First-principles data

formula; symmetry; system; functional; remark; calculated smallest direct gap [eV]; observed
Cd1 S1 Se1 Zn1; P3m1; -; DFT-r2SCAN; -; 1.578; Cd0.5Zn0.5S0.5Se0.5 (wurtzite, P63mc): band gap 2.45 eV (film, 300 K, optical transmission)
Al1 N4 Sc1 Y2; P2/m; -; HSE03; -; 1.072; -
Se1 Te1 W1; -; isolated sheet, uniaxial ΔL/L0 = +2% along the in-plane direction orthogonal to a shortest lattice vector; GLLB-SC; -; 1.835; -
Mg2C (magnesium methanide); Fm-3m; [001] axis strained uniaxially by -3.6%; r²SCAN+D4; -; 2.161; -
Al1 Ga1 N2; I41/amd; -; HSE06@PBE; -; 3.158; -
FeSi-type ruthenium monosilicide; P213; -; DFT-HSE06; -; 0.958; band gap 0.26 eV (electrical transport)
CaAl2ZrO6; R32; -; B3LYP; -; 5.579; -
In1 O3 Sc1; R-3; +0.5% (0001) biaxial strain; DFT-HSE06; -; 4.562; -
Ca2 Cl1 Sb1; P3m1; -; HSE06@PBE; -; 1.920; -
SiO2; Ima2; +1.6% biaxial strain in the (001) plane; WC; -; 5.780; unstrained SiO2 (P42/mnm): optical gap 8.75 eV (single crystal, 290 K, optical absorption threshold)
rutile tin(IV) oxide; -; [001] axis strained uniaxially by -3%; HSE06@PBE; -; 2.932; unstrained SnO2 (rutile, P42/mnm): band gap 3.8 eV (powder, UV-vis-NIR diffuse reflectance)
Ge1 O4 Si1; Cmmm; at the lattice parameters of TiSiO4; r²SCANh; -; 3.836; -
TiSiC2; P63mc; on the lattice of ZrSiC2; DFT-PBEsol; -; 0.881; -
zinc-blende AlAs; F-43m; +1.2% uniaxial strain along [001]; GW (G0W0 from PBE); -; 2.649; unstrained AlAs (F-43m): smallest direct gap 2.9 eV (300 K)
As1 Cl8 Ta1; P2; at the lattice parameters of SbTaCl8; HSE06@PBE; -; 3.584; -
Cs2O (dicesium oxide); R-3m; [1-100] axis strained uniaxially by +3%; HSE06@PBE; -; 2.296; unstrained Cs2O (R-3m): smallest direct gap 2.2 eV (powder, 4.2 K, optical absorption)
beta-gallium monosulfide; -; -; optB86b-vdW; -; 1.526; smallest direct gap 3.1 eV (hexagonal layered)
N2 Nb1 Ta1; Imm2; -; DFT-PBEsol; -; 0.635; -
ZnS (zinc monosulfide); P63/mmc; -; vdW-DF-cx; -; 1.976; ZnS (sphalerite, F-43m): band gap 3.6 eV
SnGeSi2O8; Pmmm; -; HSE06@PBE; -; 4.263; -
Mg6 S7 Zn1; R-3m; [0001] axis strained uniaxially by -1%; r²SCAN+D3(BJ); -; 2.865; -
AlN (aluminium nitride); -; [11-20] axis strained uniaxially by -1.5%; HSE06@PBE; -; 5.652; unstrained AlN (wurtzite, P63mc): band gap 6.0 eV (300 K)
WTe2; -; sheet; HSE06@PBE; -; 1.529; -
rutile hafnium(IV) oxide; -; -; DFT-PBEsol; -; 3.800; HfO2 (monoclinic, P21/c): smallest direct gap 5.61 eV (powder, 300 K, diffuse reflectance)
Al2 As1 In1 P2; Imm2; -; HSE06@PBE; -; 1.875; -
Ge1 Ti1; F-43m; -; GW (G0W0 from PBE); doubtful: the step to a band edge, which was taken from another method's bands, may not hold here; 0.521; -
Cd1 Mg6 Se8 Zn1; Cmmm; -; HSE06@PBE; -; 1.119; -
Hg3AsSe4I; P63mc; -; WC; -; 1.218; -
WSe3; P4/ncc; -; GFN1-xTB (tight binding); doubtful: it relaxed to a cell whose proportions differ from the given one's by over 8%; 0.438; -
Cu7 In1 O4; C2/m; -2% (100) biaxial strain; DFT-PBEsol; -; 0.469; -
Br1 Cl1 Cu2; P3m1; -; GW (G0W0 from PBE); -; 1.471; -
Ba1 O6 Pb1 Sn1 Ti1; P42/mmc; [001] axis strained uniaxially by -2.4%; GLLB-SC; -; 4.648; -